Calculated properties

Compound, Space group, Case, experimental value, Method, Volume [Å³/atom]
Sc3BiO6, R3, -, -, PBEsol, 13
orthorhombic ZnSnPAs, I212121, -, -, PBEsol, 24
SnSSe, P63mc, -, -, optB88-vdW, 24
3C-SiC, -, uniaxially strained by +1% along [001], unstrained SiC (F-43m): volume 10.35 Å³/atom (diffraction), PBE, 11